DFT results

crystal  symmetry  system  functional  result  lab value
Cu2ZnGeS3Te  Cm  under +4.5% shear between [001] and [010]  HSE06  theoretical smallest direct gap 1.201 eV; energy relative to the unstrained cell 4.827 meV/atom; shear stress 1.649 GPa  -
BiSCl  P3m1  -  HSE06+D3(BJ)  theoretical smallest direct gap 2.317 eV  BiSCl (Pnma): band gap = 1.89 eV (experimental value quoted from Springer Materials)
ordered Hg0.4Mg0.6S  R3m  -  HSE06  theoretical smallest direct gap 1.872 eV; hole mass (harmonic mean over directions) 0.458 m_e  -
Ba4Mg2BiAsSb2  Pm  -  HSE06  theoretical smallest direct gap 1.197 eV; hole mass (harmonic mean over directions) 0.766 m_e  -
Cs2AuBr  R3m  -  RS-DDH  theoretical smallest direct gap 4.731 eV  -
ordered Ga0.5Al0.5BAs2  Amm2  -  WC  theoretical smallest direct gap 0.592 eV  -
ordered Ge0.125Si0.875  R3m  -  r2SCAN  theoretical smallest direct gap 1.652 eV  -
Ga2Al2N3As  Cmm2  -  r²SCAN0  theoretical smallest direct gap 1.142 eV  -